HfTiSe2Te2, atomically thin sheet | DFT (PBEsol) (remark: doubtful) | density of states within about 0.2 eV of the Fermi level: 0.272 states/eV per atom
MgZn5Se3Te3 (P3m1), strained +2.25% in shear between [11-20] and [0001] | CHGNet 0.3.0 (machine-learned potential) | lowest optical phonon at the zone centre (negative if imaginary): 14.81 cm⁻¹
Ba3WS6 (Fm-3m) | DFT (PBE) | volume: 29.5 Å³ per atom
IrCoCu4Al6 (P2/m) | DFT (PBEsol) | lattice constant a: 4.907 Å | lattice constant b: 4.698 Å | lattice constant c: 7.046 Å | density: 6.824 g/cm³ | mean distance to the nearest neighbour: 2.476 Å | β of the conventional cell: 91.56 °
Al3PAs2 (P3m1) | DFT-LDA | transverse speed of sound in a polycrystal: 3.651 km/s | elastic Debye temperature: 434.4 K
Ti3AlC2 (P63/mmc), under biaxial strain of -1% in the (0001) plane | DFT (r2SCAN) (remark: doubtful: the average over energy may be far from the value at the Fermi level itself, and can even change the other way) | density of states within about 0.4 eV of the Fermi level: 0.304 states/eV per atom
SrAgSBr (P4/nmm) | LAK | calculated smallest direct gap: 2.068 eV
Bi2TiAlO6 (I4/m) | DFT-LDA | calculated band gap: 0.00 eV
Nd2O2Se (P-3m1) | DFT (PBE) | volume: 19.3 Å³ per atom; vs measured: volume 19.12 Å³/atom (diffraction)
In2NP (P-6m2) | PBE+D3(BJ) | mean Fermi velocity: 2.286 10⁵ m/s
CuInO2 (P3m1) | PW91 | calculated band gap: 0.00 eV
InAu2N (P4/mmm) | DFT (PBEsol) | lowest optical phonon at the zone centre (negative if imaginary): -236.0 cm⁻¹